First-principles data

compound & symmetry & system & theory & remark & result & experimental value \\
\hline
BaCdAsF & P4/nmm, no. 129 & - & rev-vdW-DF2 & - & hole mass (harmonic mean over directions) 0.359 m_e & - \\
KMgYN2 (potassium magnesium yttrium nitride) & P-4m2, no. 115 & at 3 GPa & LDA & doubtful & hole mass (harmonic mean over directions) 2.272 m_e & - \\
Na6O2BrI & P4/mmm, no. 123 & +1% biaxial strain in the (100) plane, other dimensions held & PBE & - & hole mass (harmonic mean over directions) 1.399 m_e; energy relative to the unstrained cell 0.850 meV/atom; mean in-plane stress, positive in tension 0.702 GPa & - \\
RbAu2Br3 (rubidium gold bromide) & Cmcm, no. 63 & - & PBE+D3 & doubtful & hole mass (harmonic mean over directions) 0.943 m_e & - \\
α-aluminium fluoride & - & - & PBE & doubtful & hole mass (harmonic mean over directions) 3.256 m_e & - \\
Mg2PBr & R3m, no. 160 & -3% biaxial strain in the (11-20) plane & PBEsol & doubtful: the gap is so narrow that the bands may be inverted & hole mass (harmonic mean over directions) 0.283 m_e & - \\
ordered Ge0.25Si0.75O2 & C2/m, no. 12 & +1% biaxial strain in the (100) plane, other dimensions held & revPBE+D3(BJ) & - & hole mass (harmonic mean over directions) 1.269 m_e & - \\
Pb2ZrSnO6 (lead zirconium tin oxide) & P4mm, no. 99 & - & LDA & - & hole mass (harmonic mean over directions) 1.065 m_e & - \\
La2PbSnO6 & R-3 & - & LDA & - & hole mass (harmonic mean over directions) 1.732 m_e; shear modulus (Hill average) 41.84 GPa; Young's modulus (Hill average) 110.1 GPa; elastic constant C11 217.3 GPa; elastic constant C12 113.6 GPa & - \\
ZrTiCo2P2 (zirconium titanium cobalt phosphide) & P-4m2, no. 115 & - & r2SCAN & - & hole mass (harmonic mean over directions) 1.060 m_e & - \\
TiO2 & P3221 & +1.6% uniaxial strain along [1-100] & PBEsol & doubtful & hole mass (harmonic mean over directions) 1.697 m_e & unstrained TiO2 (anatase, I41/amd): hole mass 0.8 m_e (298 K) \\
NaBiO2 (sodium bismuth oxide) & R-3m, no. 166 & +4.5% biaxial strain in the (10-10) plane, other dimensions held & PBE & - & hole mass (harmonic mean over directions) 2.207 m_e; energy relative to the unstrained cell 26.43 meV/atom; mean in-plane stress, positive in tension 5.729 GPa & - \\
Cd3Zn3S4Se2 & P3m1, no. 156 & - & PBE & - & hole mass (harmonic mean over directions) 0.396 m_e & - \\
Hf2TiSiO8 & I-4m2, no. 119 & -1% biaxial strain in the (001) plane & LDA & doubtful & hole mass (harmonic mean over directions) 6.076 m_e & - \\
InGaAlP3 & Cm & - & PBE & - & hole mass (harmonic mean over directions) 0.248 m_e & - \\
Ba3Ti2PbO9 (barium titanium lead oxide) & Cmmm, no. 65 & - & r2SCAN+rVV10 & - & hole mass (harmonic mean over directions) 1.427 m_e & - \\
defect chalcopyrite zinc indium selenide & - & - & PBE & - & hole mass (harmonic mean over directions) 0.266 m_e & - \\
Ca-Mg-Bi compound CaMg2Bi2 & P-3m1, no. 164 & - & TPSS & - & hole mass (harmonic mean over directions) 0.105 m_e & hole mass 0.46 m_e (single crystal, density-of-states mass from room-temperature Seebeck and Hall data) \\
SnHfSi2O8 & Imm2, no. 44 & - & PBEsol & - & hole mass (harmonic mean over directions) 1.572 m_e & - \\
NaLi2CuTiSe4 & P-42m, no. 111 & -3% biaxial strain in the (001) plane & LDA & doubtful & hole mass (harmonic mean over directions) 1.438 m_e & - \\
SrAl2ZrO6 (strontium aluminum zirconium oxide) & P4/mmm, no. 123 & - & LAK & - & hole mass (harmonic mean over directions) 0.825 m_e & - \\
ScYSi2O7 & C2, no. 5 & - & mBJ & doubtful & hole mass (harmonic mean over directions) 3.008 m_e & - \\
SnGeSiN4 & Pm, no. 6 & -3.6% biaxial strain in the (100) plane & PBEsol & doubtful & hole mass (harmonic mean over directions) 2.267 m_e & - \\
ordered WS0.5Se1.5 & - & 2D form, +0.8% uniaxial strain in its plane, at right angles to a shortest lattice vector & GFN1-xTB (tight binding) & - & hole mass (harmonic mean over directions) 0.779 m_e; energy relative to the unstrained cell 0.648 meV/atom; uniaxial stress, positive in tension 0.838 N/m & - \\